First-principles data

rhombohedral GeTe | PBEsol | V/N: 26.0 Å³ per atom; vs experimental value: GeTe (Fm-3m): volume 26.81 Å³/atom (diffraction)
LiGaO2 (space group Pna21), -1.5% uniaxial strain along [010] | HSE06@PBE | theoretical bandgap: 5.05 eV; vs experimental value: unstrained LiGaO2 (Pna21): band gap 5.2 eV
GeSb2Te4, sheet | HSE06@PBE (remark: doubtful) | ionization potential: 4.77 eV
ZnPtF6 (space group R-3m) | SevenNet-0 (machine-learned potential) | E_form: -1.53 eV per atom
ordered ZrSe0.5Te1.5 (space group P-3m1), P-3m1-ordered, unlike-pair fraction 5% | PBE+D3(BJ) | V/N: 28.0 Å³ per atom
Cr2Nb4C3 (space group P-3m1) | PBE | E_form: -0.32 eV per atom
ordered Cd0.5Mg0.5S (space group P3m1) | PBEsol | E_form: -1.01 eV per atom
ordered AlP0.5As0.5 (space group P3m1) | GLLB-SC | electron band mass: 0.33 m_e
Ag2InSn (space group Cmmm), (010)-plane biaxial strain: +1% | PBE | average band velocity magnitude at EF: 10.75 10⁵ m/s | strain-induced change in total energy: 0.335 meV atom⁻¹ | mean biaxial stress (tension positive): 0.878 GPa
ordered CdSe0.5Te0.5 (space group P2) | Stillinger-Weber (force field) | bulk elastic modulus: 55 GPa
Pb2Zr2N3F3 (space group Pmmm), at p = 10 GPa | LDA | V/N: 13.5 Å³ per atom
GeS (space group R3m), +2% uniaxial deformation along [0001] | MACE-MPA-0 (machine-learned potential) | strain-induced change in total energy: 0.525 meV atom⁻¹ | longitudinal stress in uniaxial tension (+) or compression (−): 0.440 GPa
ordered CdS0.25Se0.25Te0.5 (space group Pm), at p = 0.5 GPa | PBE | maximum distance from Cd to its first-shell neighbors: 2.857 angstrom | ΔV/V0: -1.195 %
NaBiS2 (space group I41/amd), (001)-plane biaxial strain: +1% | PBEsol | theoretical bandgap: 0.79 eV; vs experimental value: NaBiS2 (alloy, Fm-3m): band gap 1.4 eV (nanostructure, optical absorption)
HfSiC2 (space group P63mc) | PBE0 | theoretical direct band gap: 2.506 eV
Ba3ZrTi2O9 (space group P4/mmm), (100)-plane biaxial strain: +1.5% | PBEsol | unit-cell edge length c: 12.25 angstrom | theoretical density: 6.078 g/cm³ | average nearest-neighbor distance: 2.167 angstrom | d_min(Ba–first shell): 2.809 angstrom | maximum distance from Ba to its first-shell neighbors: 2.991 angstrom | ε⊥ (normal to the (100) plane): -0.879 %